BEEF-vdW run on BBr3O7Pb7 (#15) (remark: it relaxed far from the starting structure) finished: lattice constant a = 17.109 Å, lattice constant b = 9.122 Å, lattice constant c = 22.199 Å, cell angle β = 98.04 degrees
r²SCAN+D4 run on rhombohedral AlNdO3 finished: volume = 11 Å³ per atom [measured: volume 10.69 Å³/atom (diffraction)]
r²SCAN0 run on Nb2NiO6 (#60) finished: spin moment of Ni = 1.75 μB
r²SCAN+D3 run on cubic CdSe (#216) finished: energy of formation = -0.7 eV per atom [measured: CdSe (α, P63mc): formation enthalpy -142.3 kJ/mol (298.15 K, third law evaluation, transpiration vapour pressure)]
r²SCAN-L run on orthorhombic S2Si finished: volume = 26 Å³ per atom [measured: volume 24.65 Å³/atom (diffraction)]
RPBE run on YNiSb (F-43m) finished: volume = 22 Å³ per atom [measured: volume 20.96 Å³/atom (diffraction)]
r2SCAN meta-GGA run on diaspore (AlHO2) (#62) finished: bulk modulus = 155 GPa [measured: bulk modulus 145.3 GPa (ultrasonics by Haussühl)]
HSE06+D3 run on Cd2EuP2 (#164) finished: calculated band gap = 1.0 eV [measured: band gap 1.23 eV (4 K, infrared transmission edge)]